r2SCAN meta-GGA predicts that tetragonal Ba5Fe8Ru2As10 (I4/m) (non-spin-polarized) has a crystallographic density Dx of 6.95 g/cm3, an E_coh of 4.05 eV per atom and a N(EF) of 0.546 per eV per atom.
r2SCAN+U predicts that orthorhombic Ba2BiCoO5 (Pbcm) has a crystallographic density Dx of 7.06 g/cm3 and an energy relative to competing phases of 22 meV/atom.
AMSET (on r2SCAN's bands) predicts that cubic SnS (P213) (light: lamp, lifetime: 1, gap: HSE06, bands: semilocal) has an electron mobility (μe) of the cell's absorber of 47.0 cm²/(V s) and a hole mobility μp in the solar cell of 44.9 cm²/(V s).
HSE06 hybrid DFT predicts that CdZn2S3 (Cc) has a calculated Eg (direct) of 2.82 eV.
r2SCAN+rVV10 gives monoclinic CuAuTa2Se5 (P21/m) a crystallographic density Dx of 8.69 g/cm3, an energy relative to competing phases of 51 meV/atom, an E_coh of 4.89 eV per atom and a N(EF) of 0.21 per eV per atom.
G₀W₀@HSE06 gives rhombohedral ordered In0.25Ga0.75Te2Cl3 (R32) (start: HSE06) a min. Eg^dir (G0W0, HSE06 start) of 2.90 eV and a G0W0 offset of the lowest direct gap above the band gap (HSE06 starting point) of 0.06 eV.
r2SCAN meta-GGA gives MgTaO (Cm) an energy relative to competing phases of 52 meV/atom and an E_coh of 6.10 eV per atom.
r2SCAN meta-GGA predicts that hexagonal Zr9C (P63/mmc) has a formation energy per atom of -0.19 eV per atom.
HSE06 hybrid DFT gives NaIn3Al4Se8 (P1) a calculated SOC-corrected band gap of 1.10 eV.
r2SCAN meta-GGA gives SrMn2PtTe6 (P-3m1) a crystallographic density Dx of 6.07 g/cm3, an energy relative to competing phases of 196 meV/atom, an E_coh of 3.34 eV per atom and a N(EF) of 0.34 per eV per atom.
r2SCAN meta-GGA predicts that monoclinic Nb8C (C2/m) has a net magnetic moment μ of 0.00 μ_B/atom.
r2SCAN meta-GGA predicts that tetragonal Sr2Mn3ZnGe4 (P-4m2) has an incompressibility of 62 GPa.
r2SCAN+U predicts that orthorhombic Fe3VO6 (Ibca) has a calculated electronic band gap of 1.00 eV.
r2SCAN meta-GGA gives Mg4Ru2O9 (P-3c1) (remark: with a gain too small to trust) a twist rate of the spin spiral of 471 ° per nm and a spin-spiral period of 8 angstrom.
r2SCAN+U predicts that orthorhombic Lu2VO5 (P212121) has a crystallographic density Dx of 8.23 g/cm3 and an energy relative to competing phases of 41 meV/atom.
r2SCAN meta-GGA predicts that hexagonal YMnCo2B2 (P6/mmm) (remark: the magnetic order is undecided) has a net magnetic moment μ of 0.16 μ_B/atom.
r2SCAN+rVV10 predicts that orthorhombic MgSO4 (Cmcm) has an incompressibility of 81 GPa. In experiments on MgSO4 (Cmcm), the bulk modulus is 64.11 GPa (neutron powder diffraction to 6.4 GPa at room temperature).
PBEsol+DMFT at 600 K with a fixed double counting, paramagnetic gives Cr2AuC (P63/mmc) (double counting: fixed, bands: pbesol, kelvin: 600) a band gap of the paramagnetic state from DMFT of 0.0 eV, a m*/m_band (DMFT) of 1.90, a Sommerfeld parameter γ per f.u. in dynamical mean-field theory (DMFT) of 21.0 mJ/(mol K²), a maximum persistent local magnetic moment along one axis in the paramagnetic state (DMFT) of 0.90 μB and a maximum root-mean-square z component of the instantaneous local moment in DMFT of 2.24 μB.
r2SCAN meta-GGA predicts that LiYS2 (I-42d) has a net magnetic moment μ of 0.00 μ_B/atom.
r2SCAN meta-GGA predicts that CrNi2Ir (P42/mmc) has a formation energy per atom of -0.08 eV per atom.
r2SCAN+rVV10 gives Ni3CuCd4Zn4 (Pm) a formation energy per atom of -0.11 eV per atom.
r2SCAN meta-GGA predicts that trigonal Cr5Ge (P-3m1) has a formation energy per atom of 0.02 eV per atom.
r2SCAN meta-GGA predicts that cubic Ta3Mo3ReOs (Ia-3) has a crystallographic density Dx of 15.40 g/cm3, an energy relative to competing phases of 119 meV/atom, an E_coh of 7.29 eV per atom and a N(EF) of 0.41 per eV per atom.
r2SCAN meta-GGA gives the (010) surface of GaTi2TaO8 (P2/c) a surface formation energy of 1.17 J/m^2.